Calculated properties

## TaRhSi [Pnma], Ag substituting for Rh, 25% Ag
TPSS results
density of states within about 0.4 eV of the Fermi level: 0.456 states/eV per atom

## A-type yttrium oxide, phosphorus replacing oxygen (P_O) (6-fold site), 1 in 18
r2SCAN+D3(BJ) results
computed widest gap near the Fermi level: 2.403 eV
computed gap between filled and empty levels: 0.426 eV
measured: undoped Y2O3 (bixbyite, Ia-3): band gap 5.5 eV

## Zr₂PdAl₃ [P6₃/mmc], (101̄0) surface, 13.9 Å film
HSE06 results
remark: doubtful: it includes the strain energy of another functional's geometry
surface energy: 1.77 J/m2

## ZrSe [P6₃/mmc]
BEEF-vdW results
density of states within about 0.4 eV of the Fermi level: 0.409 states/eV per atom